Computed values

Q: What does DFT (r2SCAN) give for Zr2Ta2C3 [C2/m] (pressure: 1.5 GPa)?
A: The density of states within about 0.2 eV of the Fermi level is 0.279 states/eV per atom.

Q: What does hybrid DFT (HSE06) give for BiMnO3 [C2/c] (spins ferromagnetic)?
A: The net magnetic moment is 0.80 μB/atom.
Experimentally, BiMnO3 (monoclinic distorted perovskite, C2/c) has a saturation moment per atom of 0.784 μB (magnetization).

Q: What does hybrid DFT (HSE06) give for HgInGa4Se8 [P-42m] (+1% biaxial strain in the (001) plane)?
A: The theoretical band gap is 0.00 eV.

Task: estimate the DFT (r2SCAN) result for Co9ZnGa2 [P4/mmm] (-3% biaxial strain in the (001) plane).
Answer: net magnetic moment 1.14 μB/atom

Task: estimate the DFT (PBEsol) result for MnCoPtNi [Pmmm] (remark: doubtful).
Answer: net magnetic moment 1.22 μB/atom

Task: estimate the r2SCAN+D3(BJ) result for HfPt2S6 [P-31m].
Answer: elastic constant C13 17.09 GPa, elastic constant C33 30.69 GPa, elastic constant C44 3.65 GPa and Poisson's ratio (Hill average) 0.326

Task: estimate the hybrid DFT (HSE06) result for Heusler TiCo2Al [Fm-3m] (remark: doubtful).
Answer: net magnetic moment 0.25 μB/atom
In the lab, it shows a saturation moment per atom of 0.177 μB (at 4.2 or 5 K).

Q: What does r2SCAN+rVV10 give for C20H14MnO10 [P-1] (remark: doubtful)?
A: The mean electron effective mass is 2.78 m_e.